First-principles data

crystal	space group	system	functional	result	experiment
CuGaGe2P4	I-4, tetragonal	-	r2SCAN	formation enthalpy -0.2 eV atom⁻¹	-
CuTeSe	Pmn2_1, orthorhombic	-	anisotropic Eliashberg theory in PBEsol	Tc (aniso. Eliashberg) 1.7 K	CuTeSe (phase not stated): superconducting temperature = 2 K
Ac2PI	R-3m, rhombohedral	wavelength: 633, thickness: 10	r2SCAN	chroma in the L*a*b* color space 31; flat-surface solar absorptance 52 %; visible light transmission (VLT) at 10 nm film thickness 67 %; photon-energy span of the hyperbolic band 0.56 eV; reflectance contrast between polarisations at 633 nm 10 points	-
LiScZn2Si2	P-3m1, trigonal	-	r2SCAN	magnetic moment per atom 0.0 μ_B/atom	-
Mo2Sb3O9(BO3)	P1, triclinic	-	HSE06	computed energy gap 3.1 eV	-
Sr2ThS3	C2/m, monoclinic	wavelength: 633, thickness: 200	PBEsol	lowest plasma energy Ep over electric-field directions 3.50 eV; principal plasma energy ratio ħω_p,mid/ħω_p,max 0.99; reflectance R at λ = 633 nm 14 %; −Re(ε)/Im(ε) at a wavelength of 633 nm 0.00; CIE 1976 lightness (L*) 42; a* value -5	-
CaPd2Si2	I4/mmm	-	r2SCAN	crystal density 5.91 g/cm3; decomposition energy ΔEd (compound minus competing phases) -47 meV/atom; cohesion energy 4.74 eV atom⁻¹; total DOS at the Fermi energy 0.51 per eV per atom	-
Mg6N2Te3	I4/mmm, tetragonal	-	r2SCAN	volume per atom 20 Å³/atom	-
Zr2SeS2	Immm, orthorhombic	-	r2SCAN	volume per atom 22 Å³/atom	-
Pd5InSb	P4/mmm	-	PBEsol	bulk resistivity at room temperature 13 μΩ cm	-
NaPdSb	Cmcm, orthorhombic	-	r2SCAN	crystal density 6.18 g/cm3; total DOS at the Fermi energy 0.06 per eV per atom	-
LaBi2O4Cl	R-3m, rhombohedral	-	HSE06	computed direct gap Eg^dir 4.14 eV	LaBi2O4Cl (P21/c): band gap = 2.79 eV (powder, optical absorption edge)